Computed values

TaVMn (Imma, #74)
functional: HSE12
remark: doubtful: it relaxed to a cell whose proportions differ from the given one's by over 8%
average volume per atom: 14 A^3/atom

TaNb3 (Cmcm, #63)
functional: BEEF-vdW
computed electronic band gap: 0.0 eV

HgZnSSe (P63mc)
functional: PBEsol
average volume per atom: 24 A^3/atom

AgNi2Si (I4/mcm)
functional: PBEsol
formation energy per atom: -0.2 eV/atom

CrNi5 (Cmmm, #65)
functional: vdW-DF-C09
average DOS within approximately ±0.2 eV of the Fermi level: 1.587 states/eV per atom
DOS spin polarization near EF: 30.11 %
maximum local spin moment: 1.515 μB

chalcopyrite CuAlS2 (I-42d, #122)
functional: WC
average volume per atom: 18 A^3/atom
experiment: volume = 18.57 Å³/atom (diffraction)

Fe5Ni3 (R32, #155)
functional: PBEsol
C13: 176.9 GPa
C33: 239.3 GPa
C44: 89.14 GPa
maximum local spin moment: 2.595 μB
Poisson's ratio (Hill): 0.362
speed of sound (longitudinal, polycrystalline): 5.745 km s⁻¹

Mg2Zn2S3Se (P3m1, #156)
functional: PBEsol
formation energy per atom: -1.1 eV/atom

Pd3MgCu2 (P-3m1, #164)
functional: MACE-MPA-0 (machine-learned potential)
incompressibility: 122 GPa

CaLaIr (P3m1, #156)
functional: vdW-DF-C09
average DOS within approximately ±0.2 eV of the Fermi level: 0.393 states/eV per atom
mean Fermi velocity ⟨vF⟩: 3.098 10⁵ m/s

CsZnBiBr6 (P312, #149), on the lattice of CsCdBiBr6
functional: PBEsol
low-frequency dielectric constant: 11

Heusler HfPd2Sn (Fm-3m), on the lattice of TiPd2Sn
functional: TPSS
average DOS within approximately ±0.2 eV of the Fermi level: 0.376 states/eV per atom
mean Fermi velocity ⟨vF⟩: 5.510 10⁵ m/s

LaTi2Zn (P4/mmm, #123)
functional: HSE06
remark: doubtful: it includes the strain energy of another functional's geometry
formation energy per atom: 0.2 eV/atom

Mn3ZnO4 (P-43m, #215)
functional: LDA
remark: not the ground state
magnetic moment: 1.9 μB per atom

YAlSn (P-6m2, #187)
functional: PBEsol
incompressibility: 71 GPa

AgZr2Al (P4/mmm, #123), on the lattice of MgZr2Al
functional: HSE12s
average DOS within approximately ±0.2 eV of the Fermi level: 0.796 states/eV per atom
mean Fermi velocity ⟨vF⟩: 5.092 10⁵ m/s

Pt3Cd (P4/mmm), on the lattice of Pt3Au
functional: r2SCAN
resistivity ρ at 300 K: 13 μΩ·cm

HgPb2Br4 (C2/m)
functional: rev-vdW-DF2
transverse acoustic velocity vT in polycrystalline form: 0.831 km s⁻¹
θD^el: 81.55 K

Ti3InN (Pmmm)
functional: r2SCAN
λep: 0.422
conduction-electron mean free path at 300 K: 3.337 nm

CuRhPt4Al6 (I4/mmm)
functional: BEEF-vdW
average DOS within approximately ±0.4 eV of the Fermi level: 0.341 states/eV per atom

RuNi4 (R-3m, #166)
functional: r²SCAN+rVV10
formation energy per atom: 0.1 eV/atom

Pt2SSe2Te (P3m1, #156)
functional: r²SCAN+rVV10
formation energy per atom: -0.4 eV/atom

YPtAu2 (P4/mmm, #123)
functional: LAK
average volume per atom: 20 A^3/atom

VWGe2Si2 (P4mm, #99)
functional: r2SCAN
average volume per atom: 14 A^3/atom

Ca2Zr3O8 (C2/m, #12)
functional: SevenNet-0 (machine-learned potential)
average volume per atom: 15 A^3/atom

Zr2AgCd (P4/mmm)
functional: AM05
lowest q = 0 optical phonon frequency ν_opt (minus sign if imaginary): 99.57 cm-1

CsSrBiBr6 (P312, #149), +0.8% biaxial strain in the (11-20) plane
functional: PBEsol
average volume per atom: 44 A^3/atom

SnB2TiS6 (R-3, #148), -0.5% biaxial strain in the (0001) plane
functional: r2SCAN
computed lowest direct bandgap: 0.525 eV

CdHgSTe (Pmm2, #25), +1.6% biaxial strain in the (001) plane
functional: r2SCAN
remark: without LO-TO splitting
top zone-centre optical mode: 257 cm-1

TiPd4 (I4/m, #87)
functional: PBEsol
ab-plane ρ × λ: 15.60 10⁻¹⁶ Ω m²
c-axis resistivity scaling figure of merit (ρ0λ): 12.73 10⁻¹⁶ Ω m²
Poisson's ratio (Hill): 0.352
speed of sound (longitudinal, polycrystalline): 5.173 km s⁻¹
transverse acoustic velocity vT in polycrystalline form: 2.470 km s⁻¹
θD^el: 338.5 K

Sr2PtI (P2_1/m, #11)
functional: r2SCAN
formation energy per atom: -1.3 eV/atom

Y2AuZnSi2 (P-6m2, #187)
functional: SevenNet-0 (machine-learned potential)
incompressibility: 90 GPa